Simulation summary

CaAuCu (No. 44) was studied in PBEsol, where its calculated band gap equals 0.00 eV. Within PBEsol+D3(BJ), ordered InSb0.25P0.75 (No. 215) is found to have a calculated band gap of 0.00 eV. Hg2TiSe2S2 (No. 42) was studied in HISS, where its calculated band gap equals 1.90 eV. Within HSE06, tetragonal scheelite bismuth orthovanadate (+2% biaxial strain in the (001) plane, other dimensions held) is found to have a calculated band gap of 3.40 eV. VCoGe (P63/mmc) was studied in vdW-DF3-opt1, where its calculated band gap equals 0.00 eV. MnNi7 (No. 225) was studied in OFR2, where its calculated band gap equals 0.00 eV. Experiment gives unstrained CaFeOS (polar hexagonal layered, CaZnOS type, P63mc) a band gap of 1.43 eV (powder, diffuse reflectance UV-visible spectroscopy). CaFeOS (P21) (-2.4% biaxial strain in the (100) plane) was studied in PBEsol+DMFT, where its calculated band gap equals 2.42 eV. Within rVV10, ZrPtSe2Te2 (No. 8) is found to have a calculated band gap of 0.00 eV. ordered Ga0.5Al0.5N (No. 166) (+3% shear strain between [0001] and [1-100]) was studied in HSE06, where its calculated band gap equals 3.51 eV. As measured, ZnGeN2 (orthorhombic, Pna21) has a band gap of 3.3 eV. Within LDA, zinc germanium nitride (No. 160) is found to have a calculated band gap of 0.00 eV. Ta4CP2N (No. 164) was studied in HSE12, where its calculated band gap equals 0.00 eV. Within vdW-DF3-opt2, ordered InP0.8Sb0.2 (No. 8) (+3% uniaxial strain along [100], other dimensions held) is found to have a calculated band gap of 0.00 eV. Sr2CoPdN (No. 123) was studied in HSE06, where its calculated band gap equals 0.00 eV. Ti2PtNiGe2 (R3m) (+1% uniaxial strain along [0001]) was studied in DD-r²SCANH, where its calculated band gap equals 1.06 eV. Within mBEEF, RuRh2Pt (I-4m2) is found to have a calculated band gap of 0.00 eV. In experiments on unstrained NbRu3 (phase not stated), the band gap is 0 eV (a metal, no gap). Within HSE06, L12 NbRu3 (-0.8% biaxial strain in the (111) plane) is found to have a calculated band gap of 0.00 eV.